Calculated properties

At the PBE level, NbP [Fm-3m, No. 225] shows a bulk modulus K of 171 GPa. As measured, NbP (I41md) has a bulk modulus of 207 GPa (synchrotron XRD in a diamond anvil cell).